First-principles data

According to MACE-MPA-0 (machine-learned potential), TiSiO4 (P-3m1) has a lowest ω_opt(Γ) (< 0 if imaginary) of -188.4 1/cm.
At the PBEsol level, orthorhombic VWN2 (Pmm2) shows a lowest ω_opt(Γ) (< 0 if imaginary) of 217.7 1/cm.
According to r2SCAN, rock-salt silver monobromide (Fm-3m) ((111) biaxial strain, ε = +0.5%) has a lowest ω_opt(Γ) (< 0 if imaginary) of 80.19 1/cm.
At the LDA level, orthorhombic ferrous disulfide (+2% (001) biaxial strain, out-of-plane dimension fixed) shows a lowest ω_opt(Γ) (< 0 if imaginary) of 205.9 1/cm.
According to SevenNet-l3i5 (machine-learned potential), orthorhombic ordered Sn0.25Si0.75C (Amm2) (+1.6% axial strain in the [100] direction) has a lowest ω_opt(Γ) (< 0 if imaginary) of 152.3 1/cm.
At the PET-OMAD-S+D3(BJ) (machine-learned potential) level, trigonal InBNP (P3m1) (at 5 GPa) shows a lowest ω_opt(Γ) (< 0 if imaginary) of 115.3 1/cm.
At the LDA level, trigonal Cd2SrP2 (P-3m1) shows a lowest ω_opt(Γ) (< 0 if imaginary) of 77.14 1/cm.
According to PBEsol, orthorhombic CdSrAsI (Pmm2) has a lowest ω_opt(Γ) (< 0 if imaginary) of 19.07 1/cm.
At the optB88-vdW level, tetragonal ordered TlBr0.5Cl0.5 (P4/mmm) shows a lowest ω_opt(Γ) (< 0 if imaginary) of 12.50 1/cm.
According to MEAM (force field), hcp yttrium (-0.75% axial strain in the [11-20] direction) has a lowest ω_opt(Γ) (< 0 if imaginary) of 97.12 1/cm.
At the PBE+D3(BJ) level, rhombohedral ZnSiN2 (zinc silicon nitride) (R3m) (at 9 GPa) shows a lowest ω_opt(Γ) (< 0 if imaginary) of 156.6 1/cm.
At the LDA level, cubic plumbous fluoride shows a lowest ω_opt(Γ) (< 0 if imaginary) of 125.7 1/cm, an average ε∞ of 3.460, an isotropically averaged refractive index n(λ → ∞) of 1.860 and an extraordinary minus ordinary refractive index of 0.000. Experimentally, it has an electronic permittivity of 2.9 (fluorite, approximate value) and a refractive index of 1.7663 (β, at 589.593 nm, 291.65 K).
According to PET-OMat-S (machine-learned potential), orthorhombic WB4 (tungsten tetraboride) (Immm) has a lowest ω_opt(Γ) (< 0 if imaginary) of 359.8 1/cm.
At the PET-OMAD-S (machine-learned potential) level, hexagonal SeMoO6 (P6/mmm) shows a lowest ω_opt(Γ) (< 0 if imaginary) of -198.2 1/cm.
According to PBE+D3(BJ), Ge2S3Se (P3m1) (on the lattice of Sn2S3Se) has a lowest ω_opt(Γ) (< 0 if imaginary) of 12.25 1/cm.
According to PBEsol, GaAlN2 (P3m1) has a lowest ω_opt(Γ) (< 0 if imaginary) of 181.2 1/cm, an average ε∞ of 5.129, an isotropically averaged refractive index n(λ → ∞) of 2.265 and an extraordinary minus ordinary refractive index of 0.038. Experimentally, Al0.5Ga0.5N (alloy, P63mc) has an electronic permittivity of 4.4 (film, in the basal plane, infrared ellipsometry).